ScZrGe4 in Amm2; r2SCAN; phonon-limited resistivity at 300 K along the best direction 15.01 μΩ cm
NiRh2Ga3 in P4/mmm; r2SCAN; phonon-limited resistivity at 300 K along the best direction 20.31 μΩ cm; ratio of the highest to the lowest resistivity by direction 1.35; phonon-limited resistivity at 77 K by Ziman's formula in r2SCAN 4.29 μΩ cm; rise of the phonon-limited resistivity with temperature at 300 K in r2SCAN 0.349 % per K; Drude lifetime of the electrons at 300 K in r2SCAN 8.9 fs; plasma energy in r2SCAN 4.97 eV
FeCo4Al in P3m1; PBEsol; phonon-limited resistivity at 300 K along the best direction 6.68 μΩ cm; mean spin polarisation of a current that phonons alone scatter 94 %; size of the mean spin polarisation of a current that phonons alone scatter 94 %; largest spin polarisation along any direction of a current that phonons alone scatter 97 %
TiMnFe4 in P3m1; PBEsol; phonon-limited resistivity at 300 K along the best direction 19.50 μΩ cm; mean spin polarisation of a current that phonons alone scatter -57 %; size of the mean spin polarisation of a current that phonons alone scatter 57 %; largest spin polarisation along any direction of a current that phonons alone scatter 58 %
Sc6S5 in C2/m; r2SCAN; phonon-limited resistivity at 300 K along the best direction 61.50 μΩ cm
Ti6Si2B in P-62m; PBEsol; phonon-limited resistivity at 300 K along the best direction 13.78 μΩ cm; ratio of the highest to the lowest resistivity by direction 4.88; phonon-limited resistivity at 77 K by Ziman's formula 2.56 μΩ cm; rise of the phonon-limited resistivity with temperature at 300 K 0.410 % per K; Drude lifetime of the electrons at 300 K 19.8 fs; plasma energy in PBEsol 2.90 eV
Y4Al2O in I4/mmm; PBEsol; phonon-limited resistivity at 300 K along the best direction 78.81 μΩ cm; ratio of the highest to the lowest resistivity by direction 1.18; phonon-limited resistivity at 77 K by Ziman's formula 15.20 μΩ cm; rise of the phonon-limited resistivity with temperature at 300 K 0.359 % per K; Drude lifetime of the electrons at 300 K 11.8 fs; plasma energy in PBEsol 2.17 eV
Ba3Cu3Si2 in R-3m; PBEsol; phonon-limited resistivity at 300 K along the best direction 57.79 μΩ cm; ratio of the highest to the lowest resistivity by direction 1.21; phonon-limited resistivity at 77 K by Ziman's formula 14.46 μΩ cm; rise of the phonon-limited resistivity with temperature at 300 K 0.344 % per K; Drude lifetime of the electrons at 300 K 7.1 fs; plasma energy in PBEsol 3.24 eV
ScCoNiSi3 in I4/mmm; PBEsol; phonon-limited resistivity at 300 K along the best direction 28.90 μΩ cm; ratio of the highest to the lowest resistivity by direction 2.43; phonon-limited resistivity at 77 K by Ziman's formula 3.96 μΩ cm; rise of the phonon-limited resistivity with temperature at 300 K 0.389 % per K; Drude lifetime of the electrons at 300 K 11.1 fs; plasma energy in PBEsol 3.50 eV
antiperovskite Co3CuN; PBEsol; phonon-limited resistivity at 300 K along the best direction 46.90 μΩ cm; mean spin polarisation of a current that phonons alone scatter 52 %; size of the mean spin polarisation of a current that phonons alone scatter 52 %; largest spin polarisation along any direction of a current that phonons alone scatter 52 %
TaMoN in P4/nmm; r2SCAN; phonon-limited resistivity at 300 K along the best direction 8.80 μΩ cm
rock-salt HfN in Fm-3m; PBEsol; phonon-limited resistivity at 300 K along the best direction 11.00 μΩ cm; ratio of the highest to the lowest resistivity by direction 1.00; phonon-limited resistivity at 77 K by Ziman's formula 1.39 μΩ cm; rise of the phonon-limited resistivity with temperature at 300 K 0.416 % per K; Drude lifetime of the electrons at 300 K 5.1 fs; plasma energy in PBEsol 9.32 eV [lab value: HfN (Fm-3m): plasma energy 7.3 eV (film, 295 K, Drude-Lorentz fit to published optical spectra)]